Calculated properties

| Compound | Symmetry | System | Theory | Remark | Result | observed |
|---|---|---|---|---|---|---|
| triclinic Ga5Hg4KS12 | P1 | - | r²SCAN | - | ΔEf -0.7 eV per atom | - |
| Be2PoTe | Pna21 | - | r²SCAN | - | magnetic moment 0.0 μB per atom | - |
| monoclinic Al2Ni2NaGe2SbO12 | C2 | - | r2SCAN+U | - | volume 12 Å³ per atom | - |
| monoclinic AcN2 | C2/c | (10-1)-oriented surface | RPBE | - | E_ads(H) from RPBE 0.09 eV | - |
| monoclinic MoTi15Pb8O40 | Cm | - | r2SCANh | - | calculated bandgap energy 1.3 eV | - |
| rhombohedral Ni3Sr2 | R-3m | - | r²SCAN | - | ΔEf 0.0 eV per atom | - |
| monoclinic InBO3 | C2/c | - | G0W0@r2SCAN (with r2SCAN's spin-orbit coupling added) | - | calculated lowest direct energy gap at the G0W0 level including spin–orbit interaction 5.22 eV; calculated minimum direct gap minus fundamental gap from G0W0 with spin-orbit coupling 0.09 eV | - |
| tetragonal WRh2O6 | I4/m | - | r²SCAN | - | ΔEf -1.4 eV per atom | - |
| rhombohedral AlScZnO4 | R3m | - | HSE | - | calculated minimum direct band gap 5.10 eV | - |
| rhombohedral Sn3Zr9C8 | R-3m | - | r²SCAN | - | bulk modulus K 173 GPa | - |
| orthorhombic Pt7Ni3Co5 | Cmmm | - | r²SCAN | - | density ρ 15.44 g/cc; formation energy ΔEcp relative to the most competing phases 8 meV/atom; cohesive energy Ec 5.29 eV per atom; DOS at the Fermi level 0.72 per eV per atom | - |
| triclinic KBa7Sr7Cm(O2)16 | P1 | - | r²SCAN | - | rigidity modulus 33 GPa; modulus of elasticity in tension 87 GPa | - |
| trigonal Ir2BiO6 | P-31m | - | r²SCAN | - | crystal elongation from the Wulff construction 1; flatness of the equilibrium crystal habit 1.8; mean surface energy of the equilibrium morphology 0.90 J/m2; formation energy of a 5-nanometer particle -0.846 eV per atom; sphericity Ψ of the equilibrium particle shape 0.88 | - |
| orthorhombic Ac7BaSb5Te2Se | Pmmm | - | r2SCAN+rVV10 | - | bulk modulus K 53 GPa | - |
| hexagonal GaSc2Cu3O6 | P6322 | - | the study of doping limits (r2SCAN, against HSE06's band edges) | - | VBM-referenced Fermi energy at the hole-doping limit -0.54 eV; n-type Fermi-level pinning position below the conduction band edge 2.14 eV | - |
| rhombohedral GeSb2Te4 | R3m | - | r2SCAN+rVV10 | - | volume 31 Å³ per atom | - |
| monoclinic Au2Ca3O4 | C2/m | - | r²SCAN | - | calculated bandgap energy 2.8 eV | - |
| tetragonal CoGe2O6 | P42/mnm | - | r²SCAN | - | highest magnetic moment on any atom 0.74 Bohr magnetons; saturation magnetization 0.00 T; energy gain of the FM state over the most stable alternative spin configuration -8 meV per magnetic atom | - |
| orthorhombic TiLu2O5 | Cmcm | - | r²SCAN | - | density ρ 7.15 g/cc; formation energy ΔEcp relative to the most competing phases 64 meV/atom; cohesive energy Ec 7.08 eV per atom | - |
| orthorhombic ZrSc2Ge5Te | Pmmn | - | r²SCAN | - | ΔEf -0.7 eV per atom | - |
| orthorhombic ScC | Pnma | (210)-oriented surface | the study of a molecule's splitting in DFT (r2SCAN, on a path from the gas that only a learned potential relaxed) | on (210) | ΔE‡_diss from H2(g) (r²SCAN) 0 eV | - |
| tetragonal NbLi2KS4 | I-42m | - | HSEsol | - | calculated minimum direct band gap 3.04 eV; density ρ 2.47 g/cc; formation energy ΔEcp relative to the most competing phases 61 meV/atom | - |
| Na22Ge4S9 | P1 | (001) surface | r²SCAN | - | specific surface energy 0.1 J/m2 | - |
| YVO4 | I41/amd | - | evGW0 from r2SCAN | - | minimum direct band gap (evGW0) 5.70 eV | band gap = 3.8 eV (zircon, single crystal, optical absorption and reflectance) |